Calculated properties

With TASK, we obtain for HfRuBr6 (P-31m) (remark: doubtful) a mean electron mass of 1.74 m_e.

Calculations on carbon ditelluride (CTe2) (#136) with r2SCAN+rVV10 yield a calculated smallest direct gap of 1.610 eV.

Calculations on Fe2ZnAl (#139) (ferromagnetic configuration) with DFT (PBEsol) yield an elastic constant C44 of 93.29 GPa and a largest spin moment on one atom of 2.227 μB.

With DFT (PBEsol), we obtain for MgLaNi2Sb2 (#164) a volume of 19.7 Å³/atom.

Calculations on LaCuGe (#187) with r2SCAN meta-GGA yield a lowest optical phonon at the zone centre (negative if imaginary) of 105.3 cm⁻¹.

With LAK, we obtain for Ti2SiC MAX phase (remark: doubtful: it includes the strain energy of another functional's geometry) an energy of formation of -0.79 eV/atom.

Calculations on Bi2WO6 (Aea2) (-1.5% biaxial strain in the (001) plane) with GAM (remark: doubtful) yield a mean electron mass of 1.42 m_e.

With DFT-LDA, we obtain for RuPd3 (#221) a bulk modulus of 259 GPa.

When TiCu2Al (Fm-3m) is measured, the volume is 13.66 Å³/atom (diffraction). With HISS, we obtain for TiCu2Al (#123) a volume of 13.8 Å³/atom.

When NiWO4 (P2/c) is measured, the volume is 10.65 Å³/atom (diffraction). Calculations on wolframite-type nickel tungstate with DFT (PBEsol) yield a volume of 10.4 Å³/atom.

Calculations on FePd6Sb (#123) (+1.5% (001) biaxial strain) with DFT-LDA yield a density of states within about 0.2 eV of the Fermi level of 0.826 states/eV per atom, a spin polarisation near the Fermi level of -41.77 %, a largest spin moment on one atom of 3.218 μB, an energy relative to the unstrained cell of 3.692 meV/atom and a mean in-plane stress, positive in tension of 2.719 GPa.

With r2SCAN meta-GGA, we obtain for InAlWO6 (P-31c) (-1.2% biaxial strain in the (11-20) plane) an energy relative to the unstrained cell of 3.544 meV/atom and a mean in-plane stress, positive in tension of -3.959 GPa.

Calculations on Nb2Os3Sn2 (R3m) with BEEF-vdW yield a volume of 18.2 Å³/atom.

With SOGGA11, we obtain for C28H15N5 (#2) (pressure: 1 GPa) a density of states within about 0.4 eV of the Fermi level of 0.106 states/eV per atom.

Calculations on Sr2HfSe4 (P21/m) (on the lattice of Ba2HfSe4) with HSE06 hybrid DFT (remark: doubtful) yield a mean electron mass of 0.67 m_e.

Calculations on Ta5Mn4Ni (#123) (pressure: 4 GPa) with DFT (PBEsol) yield a density of states within about 0.2 eV of the Fermi level of 0.569 states/eV per atom.